Simulation summary

When Bi2SeS2 (space group R-3m) is calculated with HSE06, the theoretical smallest direct band-gap energy E_g,dir is 1.41 eV. We ran HSE06 on tetragonal Ba2Ca2Sb2S (space group I4/mmm) and found that its theoretical smallest direct band-gap energy E_g,dir is 1.12 eV, its crystallographic density D_x is 4.23 g/cc and its energy relative to competing phases is -6 meV/atom. When Ba2La3NdCu2O10 (space group Amm2) is calculated with HSE06 (remark: 4f levels left out), the theoretical smallest direct band-gap energy E_g,dir is 3.87 eV. We ran HSE06 on pyrochlore Lu2V2O7 (space group Fd-3m) and found that its theoretical smallest direct band-gap energy E_g,dir is 2.47 eV. When NaGeTaO5 (space group C2/c) is calculated with HSE06, the theoretical smallest direct band-gap energy E_g,dir is 5.14 eV. When K2Si4O9 (space group P-1) is calculated with HSE06, the theoretical smallest direct band-gap energy E_g,dir is 6.36 eV. We ran HSE06 on monoclinic Cu2ZnSiSe2S2 (space group C2) and found that its theoretical smallest direct band-gap energy E_g,dir is 2.42 eV. When orthorhombic Sr(SH)I (space group Pnma) is calculated with HSE06+D3, the theoretical smallest direct band-gap energy E_g,dir is 4.07 eV, the crystallographic density D_x is 4.14 g/cc and the energy relative to competing phases is 18 meV/atom. We ran HSE06 on cubic ordered Mg0.75Zn0.25O (space group Pm-3m) and found that its theoretical smallest direct band-gap energy E_g,dir is 5.29 eV. We ran HSE06 on orthorhombic SrZrF6 (space group Cmme) and found that its theoretical smallest direct band-gap energy E_g,dir is 8.73 eV. Measurements on In4Se3 (Pnnm) find a band gap of 0.65 eV (approximate) and a band gap of 0.65 eV. When orthorhombic In4Se3 (space group Pnnm) is calculated with HSEsol, the theoretical smallest direct band-gap energy E_g,dir is 0.66 eV, the theoretical SOC-corrected band gap is 0.63 eV, the crystallographic density D_x is 6.06 g/cc and the energy relative to competing phases is 26 meV/atom. We ran r2SCAN+U on rhombohedral ZnCoFe4O8 (space group R3m) and found that its theoretical smallest direct band-gap energy E_g,dir is 1.67 eV. When Na2PdSe2 (space group Cmc21) is calculated with HSE06+D3, the theoretical smallest direct band-gap energy E_g,dir is 2.21 eV, the crystallographic density D_x is 4.96 g/cc and the energy relative to competing phases is -43 meV/atom. We ran HSE06 on orthorhombic PbGeS2 (space group Pmc21) and found that its theoretical smallest direct band-gap energy E_g,dir is 1.81 eV. When tetragonal ordered Cd0.2Zn0.8Te (space group I-4) is calculated with HSE06, the theoretical smallest direct band-gap energy E_g,dir is 2.06 eV. When rhombohedral BiSbTe2S (space group R3m) is calculated with HSE06, the theoretical smallest direct band-gap energy E_g,dir is 0.64 eV. When orthorhombic Ca5In2As6 (space group Pbam) is calculated with HSE06, the theoretical smallest direct band-gap energy E_g,dir is 0.93 eV. In experiments on CaFeOSe (polar orthorhombic layered polymorph (Cmc21)), the band gap is 2.11 eV (powder, diffuse reflectance UV-visible spectroscopy). We ran r2SCANh on orthorhombic CaFeOSe (space group Pnma) and found that its theoretical smallest direct band-gap energy E_g,dir is 2.67 eV, its crystallographic density D_x is 4.19 g/cc and its energy relative to competing phases is 4 meV/atom. When monoclinic CdGeO3 (space group C2/c) is calculated with HSE06, the theoretical smallest direct band-gap energy E_g,dir is 3.43 eV and the theoretical SOC-corrected band gap is 3.26 eV. When Li2Se2 (space group P63/mmc) is calculated with HSE06, the theoretical smallest direct band-gap energy E_g,dir is 1.12 eV and the theoretical SOC-corrected band gap is 0.97 eV. When Ag2MgSiSe4 (space group Pc) is calculated with HSE06, the theoretical smallest direct band-gap energy E_g,dir is 2.40 eV. When monoclinic Ca4BiBr5 (space group C2/m) is calculated with HSE06, the theoretical smallest direct band-gap energy E_g,dir is 1.99 eV, the crystallographic density D_x is 3.66 g/cc and the energy relative to competing phases is 27 meV/atom. We ran HSE06 on monoclinic Li11ZrSb5 (space group Cm) and found that its theoretical smallest direct band-gap energy E_g,dir is 1.00 eV and its theoretical SOC-corrected band gap is 0.73 eV. We ran HSE06 on trigonal Mg2Al2Po5 (space group P-3m1) and found that its theoretical smallest direct band-gap energy E_g,dir is 0.26 eV. We ran HSE06 on Pb2EuI6 (space group R-3m) and found that its theoretical smallest direct band-gap energy E_g,dir is 2.21 eV. Experiment gives BeO (bromellite, P63mc) a band gap of 10.2 eV. We ran HSE06 on B1 BeO and found that its theoretical smallest direct band-gap energy E_g,dir is 10.64 eV. When spinel HgCr2O4 is calculated with r2SCAN+U, the theoretical smallest direct band-gap energy E_g,dir is 2.05 eV. We ran r2SCAN on cubic HfOS (space group P213) and found that its theoretical smallest direct band-gap energy E_g,dir is 4.00 eV. We ran HSE06 on monoclinic TlDyCl4 (space group C2/c) (remark: 4f levels left out) and found that its theoretical smallest direct band-gap energy E_g,dir is 5.63 eV and its theoretical SOC-corrected band gap is 5.40 eV. When orthorhombic Li2SiOS2 (space group Cmc21) is calculated with HSE06+D3, the theoretical smallest direct band-gap energy E_g,dir is 5.01 eV, the crystallographic density D_x is 2.18 g/cc and the energy relative to competing phases is 35 meV/atom. We ran r2SCANh on Zn3SeS2 (space group Cc) and found that its theoretical smallest direct band-gap energy E_g,dir is 3.01 eV, its theoretical SOC-corrected band gap is 2.96 eV, its crystallographic density D_x is 4.56 g/cc and its energy relative to competing phases is 6 meV/atom. When monoclinic Ag2MgGeO4 (space group Pc) is calculated with HSE06, the theoretical smallest direct band-gap energy E_g,dir is 2.31 eV.